Computed values

(C2H6)(CH4)(HCl)2(PClF2) in P1, No. 1, (-111)-oriented surface
functional: r²SCAN+rVV10
remark: perhaps lowered by a distortion
surface energy: 0.08 J/m²

beta-indium(II) selenide in P6_3/mmc, No. 194, temperature: 300
functional: r²SCAN+rVV10
lattice thermal conductivity in r2SCAN with dispersion forces at 300 K in the best direction: 12.0 W/(m K)
mean lattice thermal conductivity with one isotope of each element at 300 K by the Boltzmann equation in r2SCAN: 8.75 W/(m K)
share of the heat-carrying phonons' scattering that is by four-phonon collisions at 300 K by the Boltzmann equation in r2SCAN: 16.6 %
free path beyond which half of the heat is carried at 300 K by the Boltzmann equation in r2SCAN: 98.9 nm
lattice thermal conductivity along a at 300 K by the Boltzmann equation in r2SCAN: 12.04 W/(m K)
lattice thermal conductivity along b at 300 K by the Boltzmann equation in r2SCAN: 12.04 W/(m K)
experimental value: InSe (R3m): thermal conductivity 8.5 W/(m K) (in the basal plane, 295 K, beam-offset time-domain thermoreflectance)

Mn2GeO6 in P4_2/mnm, No. 136
functional: DFT-HSE06
volume: 9.2 Å³ per atom

LiAgV2Te3 in P63mc
functional: DFT-r2SCAN
formation energy: -0.58 eV per atom

tetragonal silicon(IV) sulfide in I-42d, No. 122
functional: DFT-r2SCAN
formation energy: -0.74 eV per atom
experimental value: SiS2 (Ibam): formation enthalpy -250 kJ/mol (298 K, thermochemical tables)

Ba2Si3O6(TeO3)2 in P213
functional: DD-r²SCANH with spin-orbit coupling
excess of the least direct gap over the band gap by DD-r2SCANH: 0.00 eV

Zn2SnON2 in I-4m2, No. 119
functional: DFT-r2SCAN
magnetic moment: 0.00 μB per atom

germanium(IV) selenide in P2_1/c, No. 14, (100)-oriented surface
functional: r²SCAN+rVV10
ionization energy: 6.05 eV

Zr4TiSnO12 in P2_1, No. 4, (101)-oriented surface
functional: DFT-r2SCAN
surface energy: 1.28 J/m²

Mg5Hf9N14 in C2/m, No. 12
functional: DFT-r2SCAN
magnetic moment: 0.00 μB per atom

CaHf2O5 in P2_1/c, No. 14, non-spin-polarized
functional: DFT-HSE06
computed least direct gap: 5.49 eV
density: 8.76 g/cm³

Gd3O3N in R3m, No. 160
functional: DFT-r2SCAN
largest atomic moment: 6.89 μB
magnetisation: 0.00 T
lead of parallel spins over the best other order: -5 meV per magnetic atom

Ga5Al7O16 in P6_3/mmc, No. 194
functional: DFT-r2SCAN
computed band gap: 3.27 eV

Li2ZnTiO4 in I-42m, temperature: 300
functional: Boltzmann equation in PET-MAD, on a structure that the potential relaxed and DFT didn't
share of the lattice thermal conductivity that is tunnelling between modes at 300 K by the Boltzmann equation in a learned potential: 1.40 %
share of the heat-carrying phonons' scattering that is by four-phonon collisions at 300 K by the Boltzmann equation in a learned potential: 8.2 %
free path beyond which half of the heat is carried at 300 K by the Boltzmann equation in a learned potential: 47.7 nm
lattice thermal conductivity along a at 300 K by the Boltzmann equation in a learned potential: 19.96 W/(m K)
lattice thermal conductivity along b at 300 K by the Boltzmann equation in a learned potential: 19.96 W/(m K)
lattice thermal conductivity along c at 300 K by the Boltzmann equation in a learned potential: 10.25 W/(m K)

PbLaCoRuO6 in Pc, No. 7, temperature: 300
functional: Boltzmann equation in PET-MAD, on a structure that the potential relaxed and DFT didn't
mean width of the phonons, as a share of their frequency, at 300 K by the Boltzmann equation in a learned potential: 8.63 %

HfRh3B in Pm-3m, No. 221
functional: DFT-r2SCAN
magnetic moment: 0.00 μB per atom